Calculated properties

As measured, B2BaO6Zn2 (P212121) has a volume of 12.63 Å³/atom (diffraction). B2BaO6Zn2 (P2_12_12_1) was studied in DFT-HSE06, where its V/N equals 12.8 Å³ per atom.

CsMo3O9 (C2/m) was studied in DFT-r2SCAN, where its magnetic moment per atom equals 0.00 μB per atom.

O5PbSn3 (P2_1) was studied in DFT-r2SCAN, where its magnetic moment per atom equals 0.00 μB per atom.

LiNe63 (Fm-3m) was studied in DFT-HSE06, where its calculated band-gap energy equals 1.05 eV.

Within DFT-r2SCAN, a dilute Ru dopant in C5Ti6 (C2/m) is found to have a ΔH_sol(Ru on Ti site) of 1.19 eV, a ΔH_sol(Ru on Ti site) at saturation of 1.84 eV and a misfit volume of substitutional ruthenium on the titanium sublattice of -1.9 Å^3.

Within DD-r²SCANH with spin-orbit coupling, Cs5Ga3Se7 (C2/m) is found to have a calculated band-gap energy of 4.11 eV.

MnP-type ruthenium monophosphide was studied in DFT-r2SCAN, where its V/N equals 13.5 Å³ per atom.

AuBaGeZn2 (I4mm) was studied in DFT-r2SCAN, where its formation energy equals -0.51 eV per atom.